Formula & Symmetry & Case & experimental value & Functional & Result \\
\hline
(211)-oriented Si₃₁P surface & I4̄3m & - & - & r2SCAN & surface energy 1.47 J m⁻² \\
ScAu4 & I4/m & (110) surface & - & r2SCAN & electron work function 4.78 eV \\
magnesium monoxide (MgO) & Fm3̄m & - & formation enthalpy = -601.7 kJ/mol (298.15 K, coarse-grained) & r2SCAN & formation energy per atom -3.00 eV/atom \\
beta-gallium sesquioxide & C2/m & C_Ga center & - & the study of a defect (r2SCAN, against HSE06's band edges) & E_form (mid-gap Fermi level, growth conditions favoring the defect) 1.01 eV \\
ThCr2Si2-type SrCo₂Si₂ & I4/mmm & - & - & r2SCAN+rVV10 & net magnetic moment μ 0.00 μB per atom \\
(311)-oriented Heusler Cu₂ZrAl surface & - & - & - & r2SCAN+rVV10 & electron work function 4.05 eV \\
β-lithium orthophosphate & - & - & formation enthalpy = -2096 kJ/mol (powder, 298.15 K, evaluated thermochemical data) & r2SCAN & formation energy per atom -2.59 eV/atom \\
(100)-oriented orthorhombic ruthenium diboride surface & - & - & - & r2SCAN+rVV10 & electron work function 5.20 eV \\
(111)-oriented LiRhAl₂ surface & Fm3̄m & - & - & r2SCAN+rVV10 & surface energy 1.55 J m⁻² \\
(202̄1)-oriented hexagonal rhenium diboride surface & - & - & - & r2SCAN+rVV10 & surface energy 4.07 J m⁻² \\
(100)-oriented CeMg₂Si₂ surface & P4/mmm & - & - & r2SCAN & surface energy 1.44 J m⁻² \\